Task: estimate the r2SCAN result for rhombohedral Co$_6$Nb$_6$Ta [R$\bar{3}$m, No. 166] ((10$\bar{1}$0)-plane biaxial strain: +1.5%, cell clamped out of plane).
Answer: calculated band gap 0.00 eV

Task: estimate the r2SCAN+D3(BJ) result for monoclinic TeSO$_4$ [C2/c, No. 15].
Answer: hole effective mass (harmonic mean over directions) 2.401 m_e

Task: estimate the HSE06 result for rhombohedral Co$_3$CaSiGe$_3$O$_{12}$ [R$\bar{3}$, No. 148].
Answer: total magnetic moment per atom 0.45 μB per atom

Task: estimate the OFR2 result for rhombohedral MoPbF$_6$ [R$\bar{3}$m, No. 166] (remark: doubtful: it includes the strain energy of another functional's geometry).
Answer: formation enthalpy -2.38 eV per atom

Task: estimate the rev-vdW-DF2 result for orthorhombic GaInS$_3$ [Cmc2$_1$, No. 36] (ε$_{biax}$ = +2.4% in the (010) plane).
Answer: calculated band gap 1.19 eV
Measurements on unstrained GaInS3 (P61) find a band gap of 2.73 eV (imaging spectroscopic ellipsometry).

Q: What does MACE-MPA-0 (machine-learned potential) give for tetragonal PtPdLaGe$_2$ [I$\bar{4}$m2, No. 119]?
A: The formation enthalpy is -0.89 eV per atom.

Task: estimate the PBEsol result for full-Heusler SnMnNi$_2$.
Answer: volume 13.2 A^3/atom
As measured, it has a volume of 13.85 Å³/atom (diffraction).

Q: What does GLLB-SC give for tetragonal Ga$_8$P$_7$Sb [I$\bar{4}$2m, No. 121]?
A: The calculated minimum direct energy gap is 2.062 eV.